L12 Pt3Fe by revPBE (remark: in its own antiferromagnetic order) => net magnetic moment 0.00 μB/atom; vs measured: Fe0.25Pt0.75 (alloy, Fm-3m): saturation moment per atom = 0.94 μB (4.2 K, magnetization)